Formula & Symmetry & System & Method & Volume [Å³/atom] & experimental value \\
\hline
Ag$_6$TeSe$_6$ & R-3m & - & SevenNet-0 (machine-learned potential) & 24.8 & - \\
ordered ZnS$_{0.5}$Se$_{0.5}$ & P-4m2 & - & HSE & 21.5 & - \\
CdTe & - & (111) in-plane biaxial strain of -1% & Stillinger-Weber (force field) & 33.5 & unstrained CdTe (F-43m): volume = 34.01 Å³/atom (diffraction) \\
Co$_9$Mo$_2$V & P-3m1 & - & SevenNet-l3i5 (machine-learned potential) & 11.4 & - \\